## BaCd2P2 in P-3m1, +0.5% equibiaxial strain in (11-20)
DFT-PBE results
remark: without LO-TO splitting
top zone-centre optical mode: 242 cm-1
measured: unstrained BaCd2P2 (P-3m1): highest zone-centre phonon = 262 cm⁻¹ (powder, Raman)

## In2AlSb3 in C222
r²SCAN+D4 results
remark: doubtful: it includes the strain energy of another functional's geometry
E_form: -0.22 eV atom⁻¹

## scheelite-type cerium arsenate, lattice fixed to that of SmAsO4
DFT-r2SCAN results
max. atomic spin moment m_s: 0.951 μB

## Na2Au in I4/mcm
DFT-PBE results
cell volume per atom: 25.7 Å³ per atom
measured: volume = 25.31 Å³/atom (diffraction)

## fluorite TiO2 in Fm-3m
DFT-PBEsol results
polycrystalline shear modulus in the Voigt-Reuss-Hill approximation: 87.44 GPa
E_VRH: 236.8 GPa
energy relative to the C2/m phase: 253.2 meV/atom
Poisson's ratio (Hill): 0.354
measured: TiO2 (P42/mnm): shear modulus = 111.5 GPa (polycrystal, 298 K, density 4250 kg/m3, read from graph); TiO2 (rutile, P42/mnm): Poisson's ratio = 0.27 (isotropic average); TiO2 (tetragonal): Young's modulus = 280 GPa

## MgZnSSe in P3m1, +1% equibiaxial strain in (0001)
DFT-r2SCAN results
theoretical direct band gap: 2.295 eV

## simple cubic bismuth
PBE+D3(BJ) results
bulk modulus B: 52 GPa
measured: Bi (R-3m): bulk modulus = 31.5 GPa (300 K)

## BaCdAs2O7 in P-1, +1.5% equibiaxial strain in (001)
DFT-PBEsol results
lattice parameter a: 5.908 angstrom
cell parameter along the b axis: 7.435 angstrom
lattice parameter c: 7.632 angstrom
calculated density: 5.204 g/cm³
avg. NN distance r_NN: 1.847 angstrom
shortest center-to-vertex distance in the As coordination polyhedron: 1.691 angstrom
measured: BaCdAs2O7 (P-1): a = 5.811, b = 7.295, c = 7.72 Å (single crystal, single-crystal X-ray diffraction, on the paper's own axes)

## BaMg2P2 in P-3m1, +0.75% biaxial strain in the (0001) plane
GW (G0W0@PBEsol) results
theoretical E_gap: 1.83 eV

## LiAg3Rh2O6 in C2/m
DFT-PBE results
DOS near E_F (about ±0.4 eV): 0.493 states/eV per atom
spin polarisation in the vicinity of the Fermi level: -40.67 %
max. atomic spin moment m_s: 0.554 μB

## anticotunnite cesium sulfide
PET-OMAD-S (machine-learned potential) results
cell volume per atom: 38.3 Å³ per atom
measured: volume = 39.93 Å³/atom (diffraction)

## ZrNb2N3 in Immm, +2.4% biaxial strain in the (100) plane
DFT-PBE results
DOS near E_F (about ±0.2 eV): 0.392 states/eV per atom
E_strained − E_unstrained: 21.03 meV/atom
mean in-plane normal stress in the tension-positive convention: 12.27 GPa

## strontium pyrotantalate (Sr2Ta2O7) in Fd-3m
MACE-MPA-0+D3(BJ) (machine-learned potential) results
E_form: -3.22 eV atom⁻¹

## AgMn3Fe2O8 in R3m, at 3 GPa
DFT-PBEsol results
lattice parameter a: 5.748 angstrom
lattice parameter c: 15.05 angstrom
calculated density: 5.928 g/cm³
avg. NN distance r_NN: 1.929 angstrom
average Ag-site bond length (4 nearest neighbors): 2.102 angstrom

## FePd3 in P4/mmm
EAM (force field) results
remark: not the ground state; without LO-TO splitting
top zone-centre optical mode: 239 cm-1

## Ge2Ga2Te5 in P-3m1, -1.6% equibiaxial strain in (0001)
DFT (LDA) results
remark: doubtful
DOS near E_F (about ±0.2 eV): 0.423 states/eV per atom

## W3ZrS4Se4 in P-6m2, +2.4% biaxial strain in the (0001) plane, other dimensions held
PBE+D3(BJ) results
DOS near E_F (about ±0.4 eV): 0.183 states/eV per atom
E_strained − E_unstrained: 13.19 meV/atom
mean in-plane normal stress in the tension-positive convention: 4.483 GPa

## rutile-type silica
DFT (LDA) results
remark: doubtful: it includes the strain energy of another functional's geometry
energy relative to the P213 phase: -5.61 meV/atom

## Ni2PClBr2, sheet, uniaxially strained in-plane by -3%, normal to a shortest lattice vector
DFT-PBEsol results
net magnetic moment μ: 0.19 μB/atom

## CuPt-ordered InAlP2 in R3m, -3.6% biaxial (0001) strain at constant perpendicular cell length
GFN1-xTB (tight binding) results
E_strained − E_unstrained: 34.21 meV/atom
mean in-plane normal stress in the tension-positive convention: -6.962 GPa

## AlInN2 in R-3m
rev-vdW-DF2 results
theoretical E_gap: 1.40 eV
measured: Al0.5In0.5N (alloy, wurtzite, P63mc): optical gap = 2.56 eV (film, sputtered on sapphire, degenerate n-type 10^20-10^21 cm-3, Burstein-Moss shifted)

## WMoS4 in P-3m1
DFT-PBE results
remark: doubtful: it includes the strain energy of another functional's geometry
E_form: -0.88 eV atom⁻¹

## Ga6AsSb5 in Cm, -0.5% equibiaxial strain in (001)
DFT-r2SCAN results
cell volume per atom: 27.6 Å³ per atom

## NaLiBa2Bi2 in P-62m
PET-OMat-S (machine-learned potential) results
c44: 20.12 GPa